According to LDA, tetragonal CsO2 (under biaxial strain of +2% in the (001) plane) has a lowest optical phonon at the zone centre (negative if imaginary) of 131.2 cm⁻¹.
According to PBEsol, AgAu3O2 (#166) has a hole mass (harmonic mean over directions) of 0.297 m_e.
As measured, BiVO4 (I41/amd) has a highest zone-centre phonon of 858 cm⁻¹ (Raman). According to PBEsol, tetragonal zircon BiVO4 (I41/amd) (remark: without LO-TO splitting) has a top optical phonon of 862 cm-1.
According to GFN1-xTB (tight binding), a 2D sheet of MoSe2 (uniaxial strain ε_yy = +1.2%, y in-plane and ⊥ shortest lattice vector) (remark: without LO-TO splitting) has a top optical phonon of 300 cm-1.